DFT results

[MACE-MPA-0 (machine-learned potential)] MnAs (manganese arsenide) (Pnma): volume = 14.6 Å³/atom
[DFT-LDA] NbP (I41md): volume = 15.4 Å³/atom
[GGA-PBEsol] MgGaB2C2 (Pmm2): volume = 10.6 Å³/atom
[PET-OMAD-S (machine-learned potential)] InGaNAs (P3m1), +2.4% uniaxial strain along [0001]: volume = 19.1 Å³/atom
[PW91] cubic barium titanate: volume = 13.0 Å³/atom [experiment: volume = 12.86 Å³/atom (diffraction)]
[PET-MAD-S 1.6 (machine-learned potential)] SrHfSb2S2 (P4mm): volume = 24.2 Å³/atom
[GGA-PBE] WTi4C5 (R-3m): volume = 10.2 Å³/atom
[rev-vdW-DF2] ScGe2SbTe5 (P3m1), -1% equibiaxial strain in (0001): volume = 28.8 Å³/atom
[rev-vdW-DF2] h-boron nitride (P6_3/mmc): volume = 9.0 Å³/atom [experiment: volume = 9.04 Å³/atom (diffraction)]
[GGA-PBEsol] NbTaC (R3m): volume = 13.8 Å³/atom
[GGA-PBEsol] IrCrO4 (Cmmm) (remark: not the ground state): volume = 10.0 Å³/atom
[PBE+D3(BJ)] Mo2Se3Te (P3m1), -1.2% [11-20] uniaxial strain: volume = 20.6 Å³/atom
[PET-MAD-S 1.6 (machine-learned potential)] HfZrN2 (P-6m2), -1.2% biaxial strain in the (0001) plane: volume = 11.5 Å³/atom
[GGA-PBEsol] Rh5B4 (P6_3/mmc), -1% [11-20] uniaxial strain: volume = 10.6 Å³/atom [experiment: unstrained Rh5B4 (P63/mmc): volume = 10.72 Å³/atom (diffraction)]
[rev-vdW-DF2] NbNBr (Pmn2_1), +1.5% [100] uniaxial strain: volume = 21.6 Å³/atom
[rev-vdW-DF2] TiReSe3Te (P3m1), under 6 GPa pressure: volume = 20.2 Å³/atom
[r2SCAN meta-GGA] Al2NP (P3m1): volume = 14.9 Å³/atom
[GFN1-xTB (tight binding)] GaAlPAs (Pmm2): volume = 22.2 Å³/atom
[r²SCAN+rVV10] Pb3S2Te (I4/mmm), -1% uniaxial strain along [001]: volume = 28.8 Å³/atom
[DFT-LDA] ZnAl2GeO6 (P-6m2), under 3 GPa pressure: volume = 9.8 Å³/atom
[GFN1-xTB (tight binding)] Ge2Si (Fm-3m): volume = 19.7 Å³/atom
[EAM (force field)] FePt2Ni (P4/mmm): volume = 12.7 Å³/atom
[GGA-PBEsol] ZrTi2O6 (C2): volume = 21.0 Å³/atom
[r2SCAN meta-GGA] TaVS5 (Cmcm), at 6 GPa: volume = 23.0 Å³/atom
[GGA-PBE] chalcopyrite copper gallium sulfide: volume = 19.2 Å³/atom [experiment: volume = 18.75 Å³/atom (diffraction)]
[GGA-PBE] Pb2ScTaO6 (lead scandium tantalate) (P4/mmm): volume = 13.7 Å³/atom
[SevenNet-0 (machine-learned potential)] K4HBr3 (P4/mmm): volume = 35.0 Å³/atom
[MACE-MPA-0+D3(BJ) (machine-learned potential)] AlBN2 (Amm2), under 4 GPa pressure: volume = 9.8 Å³/atom
[r2SCAN meta-GGA] double perovskite Cs2AgInF6, +3% [001] uniaxial strain: volume = 18.8 Å³/atom
[GGA-PBEsol] NbTaV2Si4 (Pmmm), at 16 GPa: volume = 13.0 Å³/atom
[GGA-PBE] Cu3In2AlO6 (C2/m), +4.5% uniaxial strain along [001]: volume = 12.9 Å³/atom
[r²SCAN+rVV10] BP (boron phosphide) (P6_3/mmc): volume = 16.2 Å³/atom [experiment: BP (F-43m): volume = 11.77 Å³/atom (diffraction)]